First-principles data

DFT (LDA) run on Li2Ga2Se3Te (space group C2) (remark: doubtful: it includes the strain energy of another functional's geometry) finished: E_f = -0.8 eV atom⁻¹
DFT (PBEsol) run on Al1 Mg1 Ni1 Pd1 (space group I4/mmm, tetragonal) finished: average volume per atom = 14 A^3/atom
DFT (r2SCAN) run on Mg1 Se2 Te3 Zn4 (space group R3m, rhombohedral), uniaxial strain ∥ [1-100]: -1% finished: average volume per atom = 27 A^3/atom
DFT (r2SCAN) run on Cd5 Se6 Zn1 (space group P31m, trigonal) finished: computed energy gap = 1.2 eV
hybrid DFT (HSE06) run on Ge1 Lu2 Mg1 O6 (space group R3, rhombohedral), under biaxial strain of +2.4% in the (0001) plane finished: computed energy gap = 5.6 eV
optB88-vdW run on Hf3S2Se2Te2 (space group P3m1) finished: average volume per atom = 26 A^3/atom
LAK run on Pd4 Se1 (space group P-42_1c, tetragonal), uniaxial strain ∥ [001]: +2.4% finished: electronic DOS in a window of about ±0.2 eV centered on the Fermi energy = 0.464 states/eV per atom
DFT (r2SCAN) run on Cd2 Se3 Te2 Zn3 (space group R3m, rhombohedral), +1% equibiaxial strain in (11-20), other strain components zero finished: ΔE vs. the undeformed cell = 2.060 meV per atom, average of the two in-plane principal stresses (tension taken as positive) = 1.176 GPa
r²SCAN+D3(BJ) run on NbSe2H (space group R3m) finished: computed energy gap = 1.5 eV
SevenNet-0 (machine-learned potential) run on NbCo3Al2 (space group P4/mmm), at 20 GPa finished: min. optical phonon freq. at Γ (imag. as negative) = 102.6 cm^-1
DFT (PBEsol) run on CuAl (space group Cmme) finished: electron-phonon mass enhancement parameter λ = 0.272, electron MFP at room temperature = 15.34 nm
MACE-MPA-0 (machine-learned potential) run on As1 Ba1 O3 (space group Fm-3m, cubic) finished: E_f = -2.0 eV atom⁻¹
hybrid DFT (HSE06) run on Zr3Ti6C2N (space group C2/m) finished: E_f = -0.7 eV atom⁻¹
DFT (PBEsol) run on Ca1 Ni2 Si1 (space group Pmmn, orthorhombic), in the unit cell of BaNi2Si finished: electronic DOS in a window of about ±0.2 eV centered on the Fermi energy = 0.488 states/eV per atom
MS-B86bl run on As1 Ta1 Y1 (space group I4/mmm, tetragonal), under biaxial strain of +0.75% in the (001) plane finished: average volume per atom = 21 A^3/atom
hybrid DFT (HSE06) run on Sb1 Si1 V1 (space group P4/nmm, tetragonal), in the unit cell of NbSiSb finished: electronic DOS in a window of about ±0.2 eV centered on the Fermi energy = 0.154 states/eV per atom
hybrid DFT (HSE06) run on ZrCuAg2 (space group I4/mmm) (remark: without LO-TO splitting) finished: highest phonon wavenumber at q = 0 (without LO–TO splitting) = 198 cm^-1
DFT (LDA) run on Hf1 S2 Sn1 Te2 (space group P3m1, trigonal) (remark: doubtful: it includes the strain energy of another functional's geometry) finished: E_f = -0.7 eV atom⁻¹
PET-OMat-S (machine-learned potential) run on In2 S2 Se1 (space group I4_1md, tetragonal) finished: bulk modulus B0 = 17 GPa
GW (G0W0 from HSE06) run on hexagonal gallium(II) sulfide finished: computed energy gap = 3.0 eV; vs measured: band gap 2.5 eV
DFT (PBEsol) run on B2 Lu1 Rh3 (space group P6/mmm, hexagonal) finished: room-temperature resistivity = 31 uOhm cm
DFT (PBEsol) run on Hf3 N4 Se2 Zr1 (space group Cm, monoclinic) finished: average volume per atom = 15 A^3/atom
DFT (r2SCAN) run on Au2 Hg1 Sc1 Si2 (space group P-6m2, hexagonal), under biaxial strain of +1.5% in the (0001) plane finished: min. optical phonon freq. at Γ (imag. as negative) = 52.68 cm^-1
DFT (PBEsol) run on Au1 Zn1 (space group P2_13, cubic) finished: average volume per atom = 16 A^3/atom; vs measured: Au1 Zn1 (Pm-3m): volume 15.48 Å³/atom (diffraction)
DFT (r2SCAN) run on CsScS2 (space group P63/mmc), at 3 GPa finished: average volume per atom = 25 A^3/atom
MACE-MPA-0 (machine-learned potential) run on PdInSb (space group P4/nmm) (remark: without LO-TO splitting) finished: highest phonon wavenumber at q = 0 (without LO–TO splitting) = 131 cm^-1
hybrid DFT (HSE06) run on HfNi6Sb (space group P4/mmm) finished: average volume per atom = 13 A^3/atom
DFT (r2SCAN) run on As2 Cr3 O2 Sr2 (space group I-4m2, tetragonal), under 12 GPa finished: net spin moment = 0.3 μB per atom
DFT (PBEsol) run on Ba1 Ni1 P2 V1 (space group I-4m2, tetragonal), +1.6% equibiaxial strain in (110), other strain components zero finished: min. optical phonon freq. at Γ (imag. as negative) = 78.49 cm^-1
DFT (PBEsol) run on Hg1 Pb2 Sn2 Te5 (space group Cm, monoclinic) finished: G_VRH = 21.52 GPa, VRH-averaged elastic modulus E = 54.09 GPa, Poisson's ratio (Hill) = 0.257, speed of sound (longitudinal, polycrystalline) = 2.901 km/s, transverse acoustic velocity vT in polycrystalline form = 1.660 km/s, elastic Debye temperature θD = 173.5 K
hybrid DFT (HSE06) run on Ag1 Te1 Tl1 (space group Pnma, orthorhombic) finished: computed energy gap = 1.1 eV
hybrid DFT (HSE06) run on Cu2ZnSiO4 (space group I-4) finished: E_f = -1.6 eV atom⁻¹